Crystal  Symmetry  Case  Functional  Remark  Result  experiment
Li3Zn  P4/mmm, No. 123  -  GGA-PBEsol  -  formation energy per atom -0.1 eV/atom  -
V2MnRu2Ir  I4/mmm, No. 139  -  PET-OMat-S (machine-learned potential)  not the ground state  formation energy per atom -0.2 eV/atom  -
AuPdSb  P2_13, No. 198  -  r2SCAN meta-GGA  doubtful  N(E) within ~0.4 eV of EF 0.401 states/eV per atom  -
wurtzite HgTe  P6_3mc, No. 186  -  Stillinger-Weber (force field)  -  mean atomic volume 34 Å^3/atom  HgTe (F-43m): volume 34.01 Å³/atom (diffraction)
Ag2TlInI4  P2/m, No. 10  keeping the Na2TlInI4 lattice  r2SCAN meta-GGA  without LO-TO splitting  highest optical phonon frequency at Γ 81 cm-1  -
FePdRhGe  F-43m  -  DFT-LDA  -  total magnetic moment per atom 0.8 μB per atom  -
LiRuBr4  I-4, No. 82  -  AM05  doubtful  effective mass of electrons 3.53 m0  -
Zr4Ti2O3  C2/m  -  PBEsol+DMFT  -  highest long-lived on-site d-electron moment in the paramagnetic (PM) phase 0.072 μ_B; max. instantaneous d moment 1.522 μ_B; mass enhancement m*/m 1.094  -